Simulation summary

Experiment gives Al0.75Ga0.25N (alloy, wurtzite, P63mc) a band gap of 5.25 eV (film, 300 K, deep-UV photoluminescence).
Task: estimate the r2SCAN+D3(BJ) result for Al3GaN4 (Pm-3m, no. 221) (at a pressure of 3 GPa).
Answer: calculated band-gap energy 2.63 eV

Q: What does LDA give for Pd3Ga2Sn2 (Cm, no. 8) (in the Ni3Ga2Sn2 lattice)?
A: The calculated band-gap energy is 0.00 eV.

Experiment gives unstrained OsP2 (Pnnm) a band gap of 1.13 eV (powder, 298 K, diffuse reflectance).
Q: What does HSE06 give for marcasite-type osmium diphosphide (-2% uniaxial strain parallel to [100])?
A: The calculated band-gap energy is 1.47 eV.

Experiment gives SiO2 (amorphous, fused silica) a band gap of 8.9 eV.
Task: estimate the LDA result for β-tridymite SiO2 (P63/mmc).
Answer: calculated band-gap energy 6.58 eV

Q: What does revPBE give for SnSi2C3 (I-4m2, no. 119)?
A: The calculated band-gap energy is 1.15 eV.

Q: What does SCAN give for Ta3V7Si6 (P-62m, no. 189)?
A: The calculated band-gap energy is 0.00 eV.

Task: estimate the HSE06@PBE result for antimony tribromide (C2/m, no. 12).
Answer: calculated band-gap energy 2.90 eV

In the lab, unstrained LiZnP (F-43m) shows a band gap of 2.04 eV (optical measurement at room temperature).
Q: What does HSE06@PBE give for Nowotny–Juza lithium zinc phosphide (-2% (001) biaxial strain)?
A: The calculated band-gap energy is 1.82 eV.